An indium-for-germanium substitution in monoclinic GeSi2N4 (space group No. 11) (1 in 4) was studied in PBEsol+D3(BJ) (remark: doubtful: the moment doesn't fit the electron count, so bands are partly filled on this k-mesh), where its total spin moment per cell equals 0.683 μ_B and its largest atomic spin magnetic moment equals 0.072 μ_B. Within DFT (PBE), a lead-for-gallium substitution in GaP (1 in 16) is found to have a unit-cell edge length a of 5.559 Å, an average nearest-neighbor distance at the 4-coordinate dopant site of 2.684 Å and a per-atom volume change ΔV/V0 of 2.998 %. A neutral O interstitial in LaIrSi3 (space group I4mm) (25-atom cell) was studied in AM05, where its average DOS within approximately ±0.4 eV of the Fermi level equals 0.303 states/eV per atom. Within DFT-LDA, the (11-20) facet of trigonal PbSiC2 (space group No. 156) (5.1 Å film) is found to have a surface energy per unit area of 1.1 J/m^2. A sulfur-for-selenium substitution (site 2 of 2) in 3R-MoSe2 (1 in 24) was studied in r²SCAN+D3(BJ), where its unit-cell edge length a equals 3.299 Å, its lattice constant c equals 19.43 Å, its average nearest-neighbor distance at the 3-coordinate dopant site equals 2.403 Å and its per-atom volume change ΔV/V0 equals -0.433 %. Within r²SCAN+rVV10, GeSb2SeTe3 (space group R3m) is found to have a calculated VBM–CBM gap of 0.4 eV. A neutral gallium-site vacancy (next to 1 Ga, 2 S and 1 Se) in a sheet of ordered GaSe0.5S0.5 (36-atom cell) was studied in PBE+D3 (remark: doubtful), where its CBM depth below vacuum equals 5.6 eV. The (101) facet of tetragonal Fe2B (space group No. 140) (6.3 Å film) was studied in DFT-LDA, where its total magnetic moment per atom equals 1.1 μB per atom. The (11-20) facet of beta-CuCl (9.3 Å film) was studied in PBE+D3(BJ), where its CBM depth below vacuum equals 3.8 eV. The (11-20) facet of rhombohedral HgZnSSe (space group No. 160) (4.1 Å film) was studied in DFT (PBEsol), where its surface energy per unit area equals 0.3 J/m^2. Within r²SCAN+rVV10, a sheet of GaS (space group R-3m) (1 layer) (remark: doubtful: it includes the strain energy of another functional's geometry) is found to have a ΔHf of -0.8 eV atom⁻¹. Within r2SCAN meta-GGA, monoclinic Si6CN7 (space group No. 6) (close pair) (remark: doubtful: it includes the strain energy of another functional's geometry) is found to have an energy of the pair relative to the two isolated defects of -0.090 eV. MgCuAl2 (space group Cmcm) was studied in r2SCAN meta-GGA, where its unit-cell edge length a equals 3.994 Å, its cell parameter along the b axis equals 9.219 Å and its lattice constant c equals 7.029 Å. In the lab, it shows a = 4.012, b = 9.265, c = 7.124 Å (diffraction, on the paper's own axes). tetragonal Li4OI2 (space group No. 139) was studied in PBE+D3(BJ), where its average volume per atom equals 17 Å3/atom. rhombohedral SnZnSeTe (space group No. 160) was studied in DFT (PBE), where its average DOS within approximately ±0.2 eV of the Fermi level equals 0.202 states/eV per atom and its Fermi velocity averaged over the Fermi surface equals 6.433 10⁵ m/s. Within DFT (PBE), Cd3Hg3S3TeSe2 (space group P31m) is found to have a ΔHf of -0.4 eV atom⁻¹.